Simulation summary

1. scheelite-type lead tungstate (I4<sub>1</sub>/a, #88): r2SCAN meta-GGA volume 15.1 Å³ per atom; vs expt.: volume 14.99 Å³/atom (290 K, diffraction)
2. Ga<sub>2</sub>Mg (P6/mmm, #191): r2SCAN meta-GGA shear modulus 13.6 GPa, Young's modulus 37.8 GPa, Poisson ratio 0.39, density 5.02 g/cm³, hydrostatic bulk modulus 58.9 GPa, universal anisotropy index 0.55
3. SnMnSc (P-62m, #189): r2SCAN meta-GGA electrons per atom (filled shells, Sn 5p) 3.6, band centre from the Fermi level (filled shells, Sn 5p) -2.91 eV
4. NaCu2RuCl8 (P-1): r2SCAN+U+rVV10 energy above hull 43 meV/atom, density 3.34 g/cm³
5. Pu<sub>2</sub>TlF<sub>8</sub> (C2/m, #12): r2SCAN meta-GGA sizes of spin moments (with spin-orbit coupling, Pu) 3.86 μB, net spin moment (with spin-orbit coupling) 8.68 μB per formula unit
6. PbSn2GeBr8 (P2/m): r2SCAN+SOC valence spin splitting 0.00 meV, valence spin splitting coefficient α 0.00 eV Å, conduction spin splitting 0.00 meV, conduction spin splitting coefficient α 0.00 eV Å
7. CaMg5 (F-43m): r2SCAN meta-GGA permittivity at 633 nm (ε1) -24, permittivity at 633 nm (ε2) 9.0
8. Ga<sub>3</sub>Ag<sub>7</sub> (C2/m, #12): r2SCAN meta-GGA bulk modulus 95 GPa
9. MnMgNa<sub>2</sub>O<sub>4</sub> (P2/m, #10): r2SCAN+U shear modulus 87.7 GPa, Young's modulus 213 GPa, Poisson ratio 0.21, density 3.89 g/cm³, hydrostatic bulk modulus 122 GPa, universal anisotropy index 0.33
10. Sn<sub>3</sub>PbSe<sub>4</sub> (Cmmm, #65): r2SCAN+rVV10 mean Bader charge (Pb) 0.91 e, mean Bader charge (Sn) 0.92 e, mean Bader charge (Se) -0.92 e
11. Rh<sub>2</sub>ZrHfSb<sub>2</sub> (R3m, #160), 121Sb Mössbauer parameters: r2SCAN meta-GGA mean isomer shift against InSb 2.60 mm/s
12. In<sub>5</sub>Ni<sub>2</sub>Y (Immm, #71): r2SCAN meta-GGA interband ε2 (0.5 eV) 36, interband ε2 (0.75 eV) 38, interband ε2 (1 eV) 37, interband ε2 (1.25 eV) 30, interband ε2 (1.5 eV) 30, interband ε2 (2 eV) 25